Computed values

| Formula | Space group | System | Theory | Remark | Result | experiment |
|---|---|---|---|---|---|---|
| Pd$_{12}$AuSn$_3$ | P4/mmm, no. 123 | - | PET-OMat-S (machine-learned potential) | - | volume 16.3 Å³ per atom | - |
| Nb3Fe2Ni | I4/mmm | on the lattice of Hf3Fe2Ni | GGA-PBEsol | - | density of states within about 0.4 eV of the Fermi level 1.161 states/eV per atom; spin polarisation near the Fermi level 24.98 %; largest spin moment on one atom 1.443 μB | - |
| C$_4$H$_8$N$_{10}$O$_8$ | P$\bar{1}$, no. 2 | external pressure of 1 GPa | r²SCAN+D4 | doubtful | mean electron mass 4.19 electron masses | - |
| Cu8Ga | I4/mmm | - | HSE | - | energy of formation -0.06 eV per atom | - |
| CsO$_3$Cl | R3m, no. 160 | - | SCAN | - | volume 19.0 Å³ per atom | volume 19.67 Å³/atom (298 K, diffraction) |
| UCuSn | P6$_3$/mmc, no. 194 | +3% (0001) biaxial strain, out-of-plane dimension fixed | CHGNet 0.3.0 (machine-learned potential) | - | energy relative to the unstrained cell 25.66 meV/atom; mean in-plane stress, positive in tension 5.961 GPa | - |
| Pt$_2$F$_5$ | C2/c, no. 15 | - | HSE | - | calculated band gap 0.00 eV | - |
| LaHfBiO6 | P312 | - | GGA-PBEsol | - | mean electron mass 0.56 electron masses | - |